compound; symmetry; case; lab value; functional; remark; result
MnO12Sr4Ti3(100) slab; No. 229; on: anion; -; r2SCAN+U; -; E_ads(H) on an anion -1.99 eV
Al4Au3Zr2(010) slab; No. 64; -; -; DFT-r2SCAN; -; γ_surf 1.66 J/m^2
CdSe2Zn; No. 122; -; CdSe2Zn (alloy, F-43m): band gap = 2.1 eV (experimental value quoted from Adachi's 2009 compilation); r2SCAN+rVV10; -; calculated minimum direct band gap 1.36 eV
AgBHg2Se4; No. 82; neutral v_Hg center; -; r2SCAN+rVV10; -; change in total supercell magnetisation on introducing a vacancy 0.00 μB
C16PtSi15; No. 121; no spin; -; DFT-r2SCAN; -; "mass density 3.98 g/cm^3; cohesive energy Ec 6.31 eV per atom; density of states at the Fermi level 0.06 per eV per atom"
Cs12SrHg11Sb12Se36; Cm; (111) surface; -; DFT-r2SCAN; perhaps lowered by a distortion; γ_surf 0.20 J/m^2
Na4CrO5; I4; -; -; r2SCAN+U; -; mean atomic volume 11.9 Å3/atom
MgZrO3; R-3; -; -; r2SCAN+rVV10; -; "mean specific surface energy of the Wulff polyhedron 1.47 J/m^2; percentage of total facet area from the dominant form in the equilibrium morphology 40 %; Wulff shape flatness 1.4; elongation of the Wulff shape 1; Wadell sphericity of the Wulff polyhedron 0.94; nanoparticle formation energy (size 5 nm) -3.277 eV per atom"
BeCd4Mg11Te16; No. 121; -; -; HSEsol; -; mean atomic volume 32.5 Å3/atom
Sc6SeTe2; No. 12; -; -; DFT-r2SCAN; -; "modulus of elasticity in shear 43 GPa; Young's modulus 109 GPa"
CsAgHfSe3; P21/m; -; -; an optimally tuned hybrid with spin-orbit coupling; -; calculated band gap Eg 1.72 eV
cubic NiP2; Pa-3; -; NiP2 (C2/c): formation enthalpy = -129 kJ/mol (powder, thermochemical tables); DFT-r2SCAN; -; ΔEf -0.42 eV per atom
Hf2Se; No. 194; -; -; r2SCAN+rVV10; -; bulk modulus 128 GPa
Ca2BeSi2O7; P-421m; -; -; DFT-HSE06; -; calculated minimum direct band gap 7.21 eV
NaP2Tc3; No. 12; -; -; DFT-r2SCAN; -; "E_surf for the lowest-energy termination of the most easily formed face 0.16 J/m^2; Φ (lowest-energy face, lowest-energy termination) 2.33 eV"
CsCdInF6; Imma; -; -; DFT-HSE06; -; calculated band gap Eg 5.41 eV
behierite (BO4Ta); -; -; -; DFT-r2SCAN; -; "self-trapped electron level depth 0.85 eV; EST (electron) 0.31 eV"
Rb2SnTe4Zn; No. 82; -; -; DFT-HSE06; -; net magnetic moment μ 0.00 Bohr magnetons per atom
BaGe2Mg6; No. 123; N_i center; -; DFT-r2SCAN; -; "binding energy of a single interstitial N atom 1.65 eV; lattice volume expansion due to a single nitrogen interstitial 2.1 Å³; change in total cell magnetisation on addition of one nitrogen atom 0.00 μB"
Zr4AlGe7; I-4m2; (001) surface; -; the study of adsorption in HSE06 (starting from r2SCAN's structures); -; "Ead of H using HSE06 0.32 eV; ΔE_ads(OH) at the HSE06 level -0.255 eV; difference in adsorption energy (H minus OH) at the HSE06 level 0.58 eV"
Hf3Rh4(07-72) slab; No. 148; -; -; DFT-r2SCAN; -; γ_surf 2.09 J/m^2
GeO5Sc2(20-1) slab; No. 15; slab: large; -; the study of adsorption in HSE06 (starting from r2SCAN's structures); -; Ead of O using HSE06 3.29 eV
CdS4Sc2; No. 227; -; -; DFT-r2SCAN; -; mean atomic volume 22.3 Å3/atom
ZrIn3; I4/mmm; -; -; DFT-r2SCAN; -; ΔEf -0.34 eV per atom
Y2Hf2O5Se2; I4/mmm; -; -; r2SCAN+rVV10; no self-trapped carrier was found; self-trapped hole (STH) binding energy 0.00 eV
PtSr2Zn3; No. 69; -; -; DFT-r2SCAN; -; "mass density 6.49 g/cm^3; energy relative to competing phases 23 meV per atom; cohesive energy Ec 2.77 eV per atom; density of states at the Fermi level 0.45 per eV per atom"
AuSbSn; No. 198; no spin; -; r2SCAN+rVV10; -; ΔEf -0.11 eV per atom
IrSe2; No. 62; -; -; DFT-r2SCAN; -; net magnetic moment μ 0.00 Bohr magnetons per atom
ZrMo2O8; P213; -; -; DFT-HSE06; -; calculated minimum direct band gap 4.92 eV
Ag2P3O9; P63/mcm; (10-12) surface; -; DFT-r2SCAN; -; γ_surf 0.39 J/m^2
AlC32Si31; No. 215; no spin; -; DFT-r2SCAN; -; ΔEf -0.27 eV per atom
Ba2O9P2Te; No. 2; -; -; DFT-r2SCAN; -; ΔEf -2.61 eV per atom